Mn2GaN in P63/mmc by DFT (r2SCAN) => volume 12.0 Å³ per atom
monoclinic MgZrSnO4 in #7 by r2SCAN+rVV10 => volume 13.7 Å³ per atom
Sr8Ni4O15 in C2/m by DFT (r2SCAN) => volume 13.1 Å³ per atom
Ni3Si4O12 in P-1 by r2SCAN+U+rVV10 => volume 11.3 Å³ per atom
Ti2OSe2 in Pnma by r2SCAN+rVV10 => volume 16.8 Å³ per atom
Bi3S5 in C2/m by r2SCAN+rVV10 => volume 25.3 Å³ per atom
rhombohedral indium monoantimonide (InSb) in #166 by r2SCAN+rVV10 => volume 35.0 Å³ per atom [experiment: InSb (F-43m): volume = 33.85 Å³/atom (diffraction)]
α-strontium dibromide by DFT (r2SCAN) => volume 32.6 Å³ per atom [experiment: volume = 32.08 Å³/atom (diffraction)]